* Cr3V3Ge2 [Pmm2]: PET-OMat-S (machine-learned potential) lowest optical phonon at the zone centre (negative if imaginary) 141.5 cm⁻¹
* NiPd2TiGe2 [P-4m2]: GGA-PBEsol density of states within about 0.2 eV of the Fermi level 1.059 states/eV per atom
* HgI [I4/mmm]: DD-r2SCANH theoretical band gap 2.66 eV [experiment: band gap 2.37 eV (at 300 K, by optical absorption, on a single crystal)]
* WV2ZrN2 [I-4m2]: HSE12s (remark: doubtful: it includes the strain energy of another functional's geometry) energy relative to the P4mm order -99.17 meV/atom